Calculated properties

compound; symmetry; system; method; remark; result; experiment
Rb2CuTaTe4; Fddd; (013) surface; r2SCAN; -; surface energy 0.1 J/m2; -
CaIr2P2; P3221; -; perturbation theory (r2SCAN); -; electronic permittivity, as AMSET was given it 28.3; -
CrIn3Mg2S8; #166; -; HSE06; without scattering by spins; "lattice thermal conductivity along a at 300 K by the Boltzmann equation in HSE06 6.96 W/(m K); lattice thermal conductivity along b at 300 K by the Boltzmann equation in HSE06 6.96 W/(m K); lattice thermal conductivity along c at 300 K by the Boltzmann equation in HSE06 6.84 W/(m K); mean lattice thermal conductivity with one isotope of each element at 300 K by the Boltzmann equation in HSE06 6.94 W/(m K); lattice thermal conductivity in its best direction at 300 K by the Boltzmann equation in HSE06 6.96 W/(m K)"; -
CdBi4Se7; #164; -; AMSET without the carriers' screening of phonons (r2SCAN's bands fitted to HSE06's, with spin-orbit coupling); -; "mobility of electrons at 900 K by AMSET 38 cm²/(V s); peak power factor with electrons at 900 K by AMSET 3.0 μW/(cm K²); Seebeck coefficient with 10¹⁹ electrons per cm³ at 900 K by AMSET -187 μV/K; peak figure of merit with electrons at 900 K for an assumed lattice 0.21; mobility of electrons at 900 K by AMSET along the second-best axis 56 cm²/(V s); rate at which polar phonons scatter electrons in the pure crystal at 900 K 162.9 per ps"; -
Y2ZrO5; C2/c; -; r2SCAN+rVV10; -; volume 14 Å³/atom; -
Ti2GeSi3; #20; -; r2SCAN; -; "density 4.84 g/cm³; energy above competing phases 65 meV/atom; cohesive energy 5.02 eV/atom; states at Fermi level 0.36 per eV per atom"; -
ScHf2Ga3; Amm2; -; r2SCAN; -; net magnetic moment 0.0 μB/atom; -
ZnMg3Te4; #215; -; r2SCAN, of the electrons alone, at long wavelengths; -; "birefringence 0.000; refractive index 2.361"; -
Ni; -; -; r2SCAN; -; "largest atomic moment 0.81 μB; magnetisation 0.82 T; size of the spin polarisation at Fermi level 76 %; lead of parallel spins over the best other order 92 meV per magnetic atom"; ordered moment = 0.6 μB (for Ni, reduced to saturation at 0 K), saturation magnetisation = 0.609 T (300 K)
Nb4N5; #87; -; r2SCAN; -; "shear modulus 171 GPa; Young's modulus 429 GPa"; -
Zn2CdMg2Te5(101) surface; #119; -; r2SCAN+rVV10; -; surface energy 0.5 J/m2; -
ZrPbO4; #88; -; G₀W₀@r2SCAN (with r2SCAN's spin-orbit coupling added); -; "calculated least direct gap by G0W0 with spin-orbit coupling 3.09 eV; calculated excess of the least direct gap over the band gap by G0W0 with spin-orbit coupling 0.00 eV"; -
GaCuSr2; #160; -; rev-vdW-DF2; -; "density 3.95 g/cm³; energy above competing phases 24 meV/atom; states at Fermi level 0.81 per eV per atom"; -
Mo2WO6; #136; -; r2SCAN+U; -; "density 7.33 g/cm³; energy above competing phases -13 meV/atom"; -
Sc2GeTe4; #12; -; r2SCAN's bands fitted to HSE06's (with spin-orbit coupling); -; band gap of the bands used, in HSE06 with spin-orbit coupling 0.66 eV; -
ZnSr2S3(210) surface; #62; -; r2SCAN+rVV10; -; ionization energy 4.7 eV; -